At the PBEsol+SOC level, L12 Ni3Fe (Pm-3m, no. 221) (+4.5% biaxial strain in the (111) plane, other dimensions held) shows a density of states within about 0.2 eV of the Fermi level of 0.802 states/eV per atom, a largest spin moment on one atom of 2.962 μB and a largest orbital moment on one atom, in size of 0.062 μB. In experiments on unstrained Ni3Fe (Pm-3m), the ordered moment is 3 μB (for Fe, ordered alloy, approximate value, neutron scattering). At the PET-MAD-S 1.6 (machine-learned potential) level, Cs2MgBr2Cl2 (I4/mmm, no. 139) shows a formation energy of -2.2 eV/atom. According to WC, RbZn2Br5 (C2, no. 5) (on the lattice of RbZn2I5) has a theoretical smallest direct gap of 3.543 eV. According to GGA-PBEsol, La3YLu2O9 (P3m1, no. 156) has a volume of 14 Å³/atom. According to rev-vdW-DF2, NbSnPtS6 (P3m1, no. 156) has a density of states within about 0.2 eV of the Fermi level of 0.273 states/eV per atom. According to HSE06, triclinic Ag2Mo2O7 (-2% biaxial strain in the (100) plane) has a volume of 14 Å³/atom. When unstrained Ag2Mo2O7 (P-1) is measured, the volume is 13.37 Å³/atom (diffraction). According to r²SCAN, TaNbCo4Mo2 (P-4m2, no. 115) has a volume of 13 Å³/atom. According to HSE06, Sr2ZnF6 (I4/mmm, no. 139) (remark: doubtful: two programs disagree under PBEsol) has a theoretical smallest direct gap of 8.093 eV. At the LDA level, V3AlN2 (P63/mmc) shows a theoretical band gap of 0.0 eV. According to mTASK, BaLaFe4O7 (I-4, no. 82) has a theoretical band gap of 0.0 eV. According to GGA-PBEsol, MoAu3Ni (C2/c, no. 15) (on the lattice of MoPt3Ni) has a theoretical band gap of 0.0 eV. At the GW (G₀W₀@r2SCAN) level, Na3SF (Pm-3m, no. 221) shows a theoretical smallest direct gap of 5.102 eV and a median energy of the optical transitions of 9.011 eV. According to r²SCAN, Sc5PSe4 (I4/m) (at 2 GPa) has a change in volume of -2.218 %. According to HSE06, Ru4Au5 (I4/mmm, no. 139) has a density of states within about 0.2 eV of the Fermi level of 0.662 states/eV per atom. According to GGA-PBEsol, K2ZrTiO6 (Cm, no. 8) (+0.8% uniaxial strain along [100]) (remark: doubtful) has a hole mass (harmonic mean over directions) of 4.181 m_e. According to MACE-MPA-0 (machine-learned potential), Fe5Co6Pb (Immm, no. 71) (remark: without LO-TO splitting) has a highest zone-center phonon frequency of 252 cm-1.